At the PET-OMat-S (machine-learned potential) level, Ge2Mo2W in P4/mbm shows a c44 of 108.6 GPa, a VRH Poisson's ratio of 0.360, a polycrystalline longitudinal sound velocity of 5.045 km s⁻¹, a polycrystalline transverse sound velocity of 2.358 km s⁻¹ and a θD^el of 317.1 K.
According to DFT (PBEsol), CaGeO7SiZr in P1 (-0.8% (001) biaxial strain) has a calculated minimum vertical band gap of 4.569 eV.
According to DFT (r2SCAN), PdPtZr2 in P21/m has a volume per atom of 19.1 A^3/atom.
According to vdW-DF2, C3In5N in P63mc (-1.5% (10-10) biaxial strain) has a volume per atom of 18.4 A^3/atom.
According to HSE12s, B27 SiTi (under +4.5% shear between [001] and [010]) has a density of states within about 0.2 eV of the Fermi energy of 0.214 states/eV per atom.
According to DFT (r2SCAN), AgAuSnO2 in C2/c has a density ρ of 8.937 g/cc, an average nearest-neighbor distance of 2.097 Å, a lattice constant a of 8.260 Å, a b-axis length of 9.131 Å, a cell length c of 5.872 Å and a lattice parameter β (conventional cell) of 130.1 °.
According to DFT (r2SCAN), MgNiO3Pt3S5 in Cm has a ΔHf of -0.63 eV per atom.
At the MS2 level, FeLiNbSn in F-43m (remark: doubtful: it includes the strain energy of another functional's geometry) shows a ΔHf of -0.21 eV per atom.
At the HISS level, BiBr6CsGe in P312 shows a CBM effective mass of 0.66 m_e.
At the HISS level, C20H14P2O2 in P-1 shows a calculated minimum vertical band gap of 2.185 eV.
According to PBEsol+DMFT, Al2Fe in Fddd has a largest persistent d-electron local moment in the paramagnet of 0.080 μB and an instantaneous d-shell moment (maximum over sites) of 1.675 μB.
According to vdW-DF-cx, MoTe2 in P-6m2 (at 2 GPa) has a calculated minimum vertical band gap of 1.052 eV. Experimentally, MoTe2 (P63/mmc) at ambient pressure has a smallest direct gap of 1.03 eV (room-temperature photoluminescence).
According to HSE12s, Hg2SSe2Zn in P3m1 (at 1.5 GPa) has a density of states within about 0.2 eV of the Fermi energy of 0.278 states/eV per atom.
At the DFT (PBEsol) level, C3N6Y2 in C2/m ([010] axis strained uniaxially by -1%) shows a CBM effective mass of 0.78 m_e.
At the EAM (force field) level, Ni7Ag4 in C2/m shows a polycrystalline shear modulus in the Voigt-Reuss-Hill approximation of 35.82 GPa, a modulus of elasticity (Hill average) of 97.95 GPa, a VRH Poisson's ratio of 0.367, a polycrystalline longitudinal sound velocity of 4.283 km s⁻¹, a polycrystalline transverse sound velocity of 1.962 km s⁻¹ and a θD^el of 275.3 K.
According to PBEsol+DMFT, CaNi8Sn4Sr in I422 (+0.8% (110) biaxial strain) has a largest persistent d-electron local moment in the paramagnet of 0.078 μB, an instantaneous d-shell moment (maximum over sites) of 0.958 μB and a quasiparticle mass renormalization of 1.360.
At the DFT (PBEsol) level, Co3FeMnNi3 in Cccm (+2% (001) biaxial strain) shows a magnetization M of 1.42 Bohr magnetons per atom.
At the rev-vdW-DF2+SOC level, Te2V in P63mc (at 0.5 GPa) (remark: doubtful) shows a magnetization M of 0.26 Bohr magnetons per atom.
At the DFT (r2SCAN) level, CoNiRu4Ta2 in P4/mmm ([001] axis strained uniaxially by -3%) (remark: doubtful) shows a strain energy of 6.214 meV per atom.
According to TASK, a sheet of WReSeS3 (+2% uniaxial strain along a shortest lattice vector, other dimensions held) has a density of states within about 0.2 eV of the Fermi energy of 0.514 states/eV per atom.
According to DFT (PBEsol), HfInSc2 in P4/mmm has a volume per atom of 22.0 A^3/atom.
At the hybrid DFT (HSE06) level, AuIn2IrMg4 in P-6m2 shows a minimum optical phonon frequency ω_min at the Γ point (imaginary modes negative) of 40.76 cm-1.
According to DFT (r2SCAN), GaAl3P2Sb2 in Cm (+3% biaxial strain in the (001) plane) has a calculated minimum vertical band gap of 0.516 eV.
At the hybrid DFT (HSE06) level, Al4Cu2Ir in Cmmm (at 3 GPa) shows a calculated band gap Eg of 0.00 eV.
At the hybrid DFT (HSE06) level, Ge2Lu2O5 in P-3m1 (with the lattice vectors of Sc2Ge2O5) shows a calculated minimum vertical band gap of 1.568 eV and a median photon energy hν for optical transitions of 6.019 eV.
At the optB88-vdW level, CsCl-type AlIr (+1.5% (111) biaxial strain) shows a strain energy of 7.577 meV per atom and an average in-plane stress (tensile positive) of 5.599 GPa.
According to DFT (r2SCAN), Ag4Mg2Sr in I4/mmm ([110] axis strained uniaxially by +1%) has a strain energy of 0.460 meV per atom and a tension-positive uniaxial stress of 0.711 GPa.
According to hybrid DFT (HSE06), NiTa7 in Im-3m (+1.5% (110) biaxial strain) has a density of states within about 0.2 eV of the Fermi energy of 0.884 states/eV per atom, a strain energy of 4.549 meV per atom and an average in-plane stress (tensile positive) of 2.621 GPa.
At the BEEF-vdW level, permingeatite (Cu3SbSe4) (-2.25% (110) biaxial strain) shows a density of states within about 0.2 eV of the Fermi energy of 0.297 states/eV per atom.
At the hybrid DFT (HSE06) level, AuCsTe3U in Cmcm shows a maximum site-projected spin moment of 2.050 μB.
According to DFT (PBEsol), CdMg2ZnS4 in P3m1 (P3m1 order with 10% unlike pairs) has an energy per atom referenced to the P3m1-ordered phase with 20% unlike pairs of 0.693 meV per atom.
According to DFT (r2SCAN), Ag8HfZr in C2/m ([100] axis strained uniaxially by +1.2%) has a volume per atom of 18.1 A^3/atom.